CrB-type CaSi, +1.6% (001) biaxial strain
functional: r2SCAN meta-GGA
remark: without LO-TO splitting
highest-frequency Γ mode without LO–TO splitting: 380 cm^-1
experiment: CaSi (Cmcm): highest zone-centre phonon 355.9 cm⁻¹ (film, micro-Raman at room temperature)

ordered Sc₀.₅In₀.₅N [P4̄m2, tetragonal]
functional: DFT (PBE)
remark: without LO-TO splitting
highest-frequency Γ mode without LO–TO splitting: 572 cm^-1

SiO2 [Cc], at 6 GPa
functional: DFT (PBEsol)
remark: without LO-TO splitting
highest-frequency Γ mode without LO–TO splitting: 1261 cm^-1
experiment: SiO2 (rutile (stishovite), P42/mnm) at ambient pressure: highest zone-centre phonon 967 cm⁻¹ (Raman scattering)

Ni2 Si2 Y1 [I4/mmm, tetragonal]
functional: PET-OMAD-S (machine-learned potential)
remark: without LO-TO splitting
highest-frequency Γ mode without LO–TO splitting: 382 cm^-1

zinc-blende GaAs [F-43m], +2.4% uniaxial strain along [110]
functional: DFT (PBEsol)
remark: without LO-TO splitting
highest-frequency Γ mode without LO–TO splitting: 263 cm^-1
experiment: unstrained GaAs (F-43m): highest zone-centre phonon 269 cm⁻¹ (far-infrared ellipsometry)

BaBi3 [Pm-3m]
functional: DFT (PBEsol)
remark: without LO-TO splitting
highest-frequency Γ mode without LO–TO splitting: 113 cm^-1

GaAl2P2As [I-4m2]
functional: DFT (PBEsol)
remark: without LO-TO splitting
highest-frequency Γ mode without LO–TO splitting: 439 cm^-1

wurtzite MgSe [P63mc]
functional: PET-OMAD-S (machine-learned potential)
remark: without LO-TO splitting
highest-frequency Γ mode without LO–TO splitting: 284 cm^-1

2H-AlN, at p = 3 GPa
functional: DFT (PBEsol)
remark: without LO-TO splitting
highest-frequency Γ mode without LO–TO splitting: 727 cm^-1
experiment: AlN (F-43m): highest zone-centre phonon 646 cm⁻¹ (film, infrared spectroscopic ellipsometry)

Ag1 Cu1 Sn2 [P3̄m1, trigonal]
functional: r2SCAN meta-GGA
remark: without LO-TO splitting
highest-frequency Γ mode without LO–TO splitting: 191 cm^-1

As1 C1 Na1 O1 [R3m, rhombohedral]
functional: DFT (PBEsol)
remark: without LO-TO splitting
highest-frequency Γ mode without LO–TO splitting: 1909 cm^-1

AlB2-type YB₂
functional: DFT-LDA
remark: without LO-TO splitting
highest-frequency Γ mode without LO–TO splitting: 639 cm^-1

Os [P6₃/mmc, hexagonal]
functional: DFT (PBE)
remark: without LO-TO splitting
highest-frequency Γ mode without LO–TO splitting: 211 cm^-1

L12 PtCu₃, +1.5% (111) biaxial strain
functional: r2SCAN meta-GGA
remark: without LO-TO splitting
highest-frequency Γ mode without LO–TO splitting: 230 cm^-1

antifluorite Li2Te [Fm-3m]
functional: DFT (PBEsol)
remark: without LO-TO splitting
highest-frequency Γ mode without LO–TO splitting: 305 cm^-1

Al1 B1 N1 P1 [P3m1, trigonal], uniaxial strain ε = -1.5% along [11̄00]
functional: PET-MAD-S 1.6+D3(BJ) (machine-learned potential)
remark: without LO-TO splitting
highest-frequency Γ mode without LO–TO splitting: 814 cm^-1

AlB2-type TiB2 [P6/mmm]
functional: DFT (PBEsol)
remark: without LO-TO splitting
highest-frequency Γ mode without LO–TO splitting: 903 cm^-1

Be1 S2 Sn1 [P4̄m2, tetragonal]
functional: DFT (PBEsol)
remark: without LO-TO splitting
highest-frequency Γ mode without LO–TO splitting: 512 cm^-1

MgCdTe2 [P-4m2]
functional: PET-OMAD-S (machine-learned potential)
remark: without LO-TO splitting
highest-frequency Γ mode without LO–TO splitting: 252 cm^-1

MoSi2-type Ti2Pd [I4/mmm], +1.5% biaxial strain in the (001) plane
functional: DFT (PBEsol)
remark: without LO-TO splitting
highest-frequency Γ mode without LO–TO splitting: 313 cm^-1

B1 Co1 [Pnma, orthorhombic]
functional: PET-OMAD-S (machine-learned potential)
remark: without LO-TO splitting
highest-frequency Γ mode without LO–TO splitting: 717 cm^-1

2H-AgAlO₂
functional: PET-OMAD-S (machine-learned potential)
remark: without LO-TO splitting
highest-frequency Γ mode without LO–TO splitting: 761 cm^-1
experiment: AgAlO2 (3-layer polytype, R-3m): highest zone-centre phonon 711 cm⁻¹ (powder, Raman)

Co2 Rh1 Ta1 [P4/mmm, tetragonal]
functional: r2SCAN meta-GGA
remark: without LO-TO splitting
highest-frequency Γ mode without LO–TO splitting: 265 cm^-1

wurtzite CdTe
functional: PET-OMAD-S (machine-learned potential)
remark: without LO-TO splitting
highest-frequency Γ mode without LO–TO splitting: 144 cm^-1
experiment: CdTe (F-43m): highest zone-centre phonon 141 cm⁻¹ (Raman scattering)